Calculated properties

Q: What does DFT-r2SCAN give for Co1 Cu1 Nb4 W2 in R3̄m?
A: The unit cell dimension a is 4.490 Å, the lattice parameter c is 22.02 Å, the ρ_calc is 11.17 g/cm3 and the average nearest-neighbor distance ⟨dNN⟩ is 2.731 Å.

Q: What does DFT-HSE06 give for As3 K1 Zn4 in P4/mmm?
A: The unit cell dimension a is 4.162 Å, the lattice parameter c is 10.28 Å, the ρ_calc is 4.899 g/cm3 and the average nearest-neighbor distance ⟨dNN⟩ is 2.660 Å.

When YVO4 (I41/amd) is measured, a = 7.105, c = 6.29 Å (wakefieldite) and the density is 4.22 g/cm³ (298 K).
Q: What does DFT-r2SCAN give for yttrium orthovanadate (YVO₄) in I4₁/amd?
A: The unit cell dimension a is 7.130 Å, the lattice parameter c is 6.296 Å, the ρ_calc is 4.230 g/cm3 and the average nearest-neighbor distance ⟨dNN⟩ is 1.809 Å.

Q: What does DFT-r2SCAN give for Au2 Ba3 P4 Zn2 in P3̄m1?
A: The unit cell dimension a is 4.319 Å, the lattice parameter c is 16.56 Å, the ρ_calc is 6.583 g/cm3, the average nearest-neighbor distance ⟨dNN⟩ is 2.700 Å, the minimum distance from Ba to its nearest neighbors is 3.242 Å and the longest Ba–X distance (X = first-shell neighbor) is 3.689 Å.

Q: What does DFT-r2SCAN give for As1 Sc5 Te4 in Immm?
A: The unit cell dimension a is 4.071 Å, the lattice parameter b is 5.787 Å, the lattice parameter c is 20.80 Å, the ρ_calc is 5.489 g/cm3 and the average nearest-neighbor distance ⟨dNN⟩ is 2.840 Å.

Task: estimate the DFT-PBEsol result for Al1 In2 Sb3 in Fmmm.
Answer: unit cell dimension a 5.914 Å, lattice parameter b 5.917 Å, lattice parameter c 17.89 Å, ρ_calc 6.598 g/cm3 and average nearest-neighbor distance ⟨dNN⟩ 2.895 Å

Task: estimate the DFT-PBEsol result for Au2 Bi2 In1 in P2₁/m.
Answer: unit cell dimension a 5.809 Å, lattice parameter b 4.521 Å, lattice parameter c 9.783 Å, ρ_calc 11.98 g/cm3, average nearest-neighbor distance ⟨dNN⟩ 2.820 Å and β (conventional cell) 90.58 °

Task: estimate the DFT-r2SCAN result for V3 W5 in Im3̄m (-2.4% uniaxial strain along [111]).
Answer: unit cell dimension a 6.183 Å, ρ_calc 15.07 g/cm3, average nearest-neighbor distance ⟨dNN⟩ 2.620 Å, minimum distance from V to its nearest neighbors 2.620 Å, longest V–X distance (X = first-shell neighbor) 2.696 Å and mean transverse normal strain 0.803 %

Q: What does HSE06+D3 give for C₅H₅FIN in P2₁/m?
A: The unit cell dimension a is 6.795 Å, the lattice parameter b is 6.327 Å, the lattice parameter c is 8.718 Å, the ρ_calc is 2.061 g/cm3, the average nearest-neighbor distance ⟨dNN⟩ is 1.210 Å and the β (conventional cell) is 104.6 °.

Q: What does DFT-r2SCAN give for RuGaF6 in R-3?
A: The unit cell dimension a is 4.954 Å, the lattice parameter c is 13.42 Å and the ρ_calc is 4.972 g/cm3.

Experiment gives Kr (P63/mmc) a = 4 Å (film, 26 K). Experiment gives Kr (solid, Fm-3m) a density of 2823 kg/m³ (solid at the melting point).
Task: estimate the HSE06+D3 result for krypton (Kr) in P6₃/mmc.
Answer: unit cell dimension a 4.284 Å, lattice parameter c 6.995 Å, ρ_calc 2.504 g/cm3, average nearest-neighbor distance ⟨dNN⟩ 4.284 Å, minimum distance from Kr to its nearest neighbors 4.284 Å and longest Kr–X distance (X = first-shell neighbor) 4.284 Å

Experiment gives unstrained O1 Ti6 (P-31m) a = 5.13, c = 4.74 Å (diffraction).
Q: What does DFT-r2SCAN give for O1 Ti6 in P3̄1m (-3.6% biaxial strain in the (11-20) plane)?
A: The unit cell dimension a is 5.009 Å, the lattice parameter c is 4.556 Å, the ρ_calc is 4.924 g/cm3, the average nearest-neighbor distance ⟨dNN⟩ is 2.058 Å, the minimum distance from O to its nearest neighbors is 2.038 Å and the longest O–X distance (X = first-shell neighbor) is 2.106 Å.

Task: estimate the r²SCAN+D3(BJ) result for C₅H₅ClIN in P2₁/m.
Answer: unit cell dimension a 6.866 Å, lattice parameter b 6.398 Å, lattice parameter c 8.486 Å, ρ_calc 2.207 g/cm3, average nearest-neighbor distance ⟨dNN⟩ 1.243 Å and β (conventional cell) 102.9 °

Q: What does r²SCAN+D3(BJ) give for Ge1 Hg3 O4 in P1?
A: The unit cell dimension a is 5.185 Å, the lattice parameter b is 5.523 Å, the lattice parameter c is 5.715 Å, the ρ_calc is 8.854 g/cm3, the average nearest-neighbor distance ⟨dNN⟩ is 1.895 Å and the minimum distance from Ge to its nearest neighbors is 1.738 Å.

Task: estimate the DFT-PBEsol result for Al1 Fe5 Ni6 in Immm (-0.75% uniaxial strain along [001]).
Answer: unit cell dimension a 3.544 Å, lattice parameter b 7.046 Å, lattice parameter c 10.45 Å, ρ_calc 8.376 g/cm3, average nearest-neighbor distance ⟨dNN⟩ 2.441 Å and minimum distance from Ni to its nearest neighbors 2.417 Å

Q: What does rev-vdW-DF2 give for Hf1 Se6 V1 Zr1 in R3?
A: The unit cell dimension a is 6.289 Å, the lattice parameter c is 18.25 Å, the ρ_calc is 6.332 g/cm3 and the average nearest-neighbor distance ⟨dNN⟩ is 2.579 Å.

Q: What does DFT-PBEsol give for BaSrTi2O6 in P4mm (+1.6% biaxial strain in the (001) plane)?
A: The unit cell dimension a is 3.991 Å, the lattice parameter c is 7.807 Å, the ρ_calc is 5.563 g/cm3, the average nearest-neighbor distance ⟨dNN⟩ is 2.113 Å and the ε⊥ (normal to the (001) plane) is -1.486 %.

Task: estimate the DFT-r2SCAN result for N1 Ti1 Zr2 in Immm.
Answer: unit cell dimension a 3.327 Å, lattice parameter b 4.089 Å, lattice parameter c 9.963 Å, ρ_calc 5.987 g/cm3 and average nearest-neighbor distance ⟨dNN⟩ 2.150 Å

Q: What does DFT-PBEsol give for Ag1 Cl3 Sn1 in P1?
A: The unit cell dimension a is 4.233 Å, the lattice parameter b is 5.626 Å, the lattice parameter c is 6.586 Å, the ρ_calc is 3.658 g/cm3 and the average nearest-neighbor distance ⟨dNN⟩ is 2.554 Å.

Task: estimate the DFT-HSE06 result for Br2 I2 Li2 Zn1 in P1 (+2% uniaxial strain along [010]).
Answer: unit cell dimension a 5.903 Å, lattice parameter b 6.186 Å, lattice parameter c 7.381 Å, ρ_calc 3.645 g/cm3, average nearest-neighbor distance ⟨dNN⟩ 2.528 Å and minimum distance from Br to its nearest neighbors 2.457 Å

Task: estimate the DFT-r2SCAN result for As4 Be1 Cd1 Pb2 in I4̄.
Answer: unit cell dimension a 5.928 Å, lattice parameter c 12.08 Å, ρ_calc 6.538 g/cm3, average nearest-neighbor distance ⟨dNN⟩ 2.440 Å, minimum distance from Cd to its nearest neighbors 2.635 Å and longest Cd–X distance (X = first-shell neighbor) 2.635 Å

Q: What does DFT-PBEsol give for MnPd3Zn4 in P4/mmm (-1% biaxial strain in the (001) plane)?
A: The unit cell dimension a is 3.023 Å, the lattice parameter c is 11.81 Å, the ρ_calc is 9.785 g/cm3, the average nearest-neighbor distance ⟨dNN⟩ is 2.592 Å, the minimum distance from Mn to its nearest neighbors is 2.569 Å and the longest Mn–X distance (X = first-shell neighbor) is 3.023 Å.

Q: What does DFT-r2SCAN give for Ge1 N1 V3 in Cmcm?
A: The unit cell dimension a is 3.029 Å, the lattice parameter b is 10.04 Å, the lattice parameter c is 7.733 Å, the ρ_calc is 6.767 g/cm3, the average nearest-neighbor distance ⟨dNN⟩ is 2.102 Å and the minimum distance from V to its nearest neighbors is 1.965 Å.

When F6 Pa1 Rb1 (Cmme) is measured, a = 8.048, b = 12.025, c = 5.861 Å (diffraction, on the paper's own axes).
Q: What does r²SCAN+D3(BJ) give for F6 Pa1 Rb1 in Cmme (at 2.5 GPa)?
A: The unit cell dimension a is 7.792 Å, the lattice parameter b is 10.09 Å, the lattice parameter c is 6.731 Å, the ρ_calc is 5.405 g/cm3, the average nearest-neighbor distance ⟨dNN⟩ is 2.241 Å and the minimum distance from F to its nearest neighbors is 2.105 Å.